- CaLa2TiO6 (R3): GGA-PBEsol volume 13 Å³ per atom
- tetragonal zinc aluminum selenide (I-4): MS1 volume 25 Å³ per atom; vs experimental value: volume 23.58 Å³/atom (diffraction)
- LaHBrI (R3m), at 0.5 GPa: rVV10 volume 27 Å³ per atom
- L12 Pt3In, +1.5% strain applied along the [111] axis: optB88-vdW volume 17 Å³ per atom; vs experimental value: unstrained Pt3In (Pm-3m): volume 15.86 Å³/atom (diffraction)
- rhombohedral Ba2LaRuO6 (R-3), +2% strain applied along the [0001] axis: HSE06 hybrid DFT (remark: not the ground state) volume 16 Å³ per atom; vs experimental value: unstrained Ba2LaRuO6 (P-1): volume 15.59 Å³/atom (diffraction)
- monoclinic RbAsCl2F2 (C2): GGA-PBEsol volume 29 Å³ per atom
- cubic copper nitride, biaxial ε_∥ = +0.75%, (001) plane: GGA-PBEsol volume 14 Å³ per atom; vs experimental value: unstrained Cu3N (Pm-3m): volume 13.87 Å³/atom (diffraction)
- rhombohedral Ag3Al (R-3m): HSE06 hybrid DFT volume 17 Å³ per atom
- 1T-niobium ditelluride: r2SCAN+D3(BJ) volume 27 Å³ per atom; vs experimental value: NbTe2 (C2/m): volume 26.20 Å³/atom (diffraction)
- CuGa7 (Fm-3m): r2SCAN meta-GGA volume 17 Å³ per atom
- NaZn2GaO4 (I-42m), +1% biaxial strain in the (110) plane: r2SCAN meta-GGA volume 12 Å³ per atom
- trigonal MoSiGe (P3212), 3 GPa: HISS volume 14 Å³ per atom